ScPuCl5 (space group C2/c) by r²SCAN+rVV10 -> volume 27 Å³/atom
ScCu6Ga4 (space group P-6m2) by r²SCAN -> volume 14 Å³/atom
Tl2Cr2SiTe6 (space group C2/m) by r²SCAN+rVV10 -> volume 30 Å³/atom
YRh2 (space group Fd-3m) by r²SCAN -> volume 18 Å³/atom; vs measured: volume = 17.49 Å³/atom (diffraction)
intermetallic Mg₄Cu₂Ga₅ (space group P2/m, No. 10) by r²SCAN -> volume 17 Å³/atom
zirconium platinum aluminum silicide Zr₃PtAl₃Si₂ (space group P6̄2m, No. 189) by r²SCAN -> volume 17 Å³/atom
yttrium palladium arsenide YPd₇As₂ (space group I4/mmm, No. 139) by r²SCAN -> volume 17 Å³/atom
radium vanadium sulfide Ra₃V₂S₈ (space group R3̄m, No. 166) by r²SCAN+rVV10 -> volume 27 Å³/atom
Fe₂OF₃ (space group Pmn2₁, No. 31) by r²SCAN+U -> volume 12 Å³/atom
SrZnSi2 (space group Pnma) by r²SCAN -> volume 21 Å³/atom
barium silicide Ba₃Si₅ (space group Cmcm, No. 63) by r²SCAN -> volume 28 Å³/atom
C₄H₁₂AgCsN₂O₈S₄ (space group C2/c, No. 15) by r²SCAN+rVV10 -> volume 11 Å³/atom; vs measured: volume = 11.93 Å³/atom (diffraction)
Sr₂Cu₄GeSi₃ (space group P4̄m2, No. 115) by r²SCAN -> volume 18 Å³/atom
barium bismuth copper oxide Ba₂BiCu₄O₈ (space group Cmmm, No. 65) by r²SCAN -> volume 14 Å³/atom
zirconium niobium sulfide Zr₂NbS₆ (space group C2/m, No. 12) by r²SCAN+rVV10 -> volume 22 Å³/atom
Pb₂SnGeS₅ (space group Cmc2₁, No. 36) by r²SCAN+rVV10 -> volume 24 Å³/atom
intermetallic Y₃Ni₈Pt (space group R3m, No. 160) by r²SCAN -> volume 14 Å³/atom
AcCd (space group Pm-3m) by r²SCAN -> volume 34 Å³/atom
Cs2PdAuBr6 (space group I4/mmm) by r²SCAN+rVV10 -> volume 30 Å³/atom
ScMgNiPt (space group F-43m) by r²SCAN -> volume 16 Å³/atom
intermetallic Ca₂InSn₂ (space group P4/mbm, No. 127) by r²SCAN -> volume 29 Å³/atom
intermetallic V₂Rh₂Au (space group P4/mbm, No. 127) by r²SCAN -> volume 15 Å³/atom
titanium molybdenum phosphide Ti₂MoP₂ (space group P4/mbm, No. 127) by r²SCAN -> volume 14 Å³/atom
YRh12B6 (space group R-3m) by r²SCAN -> volume 12 Å³/atom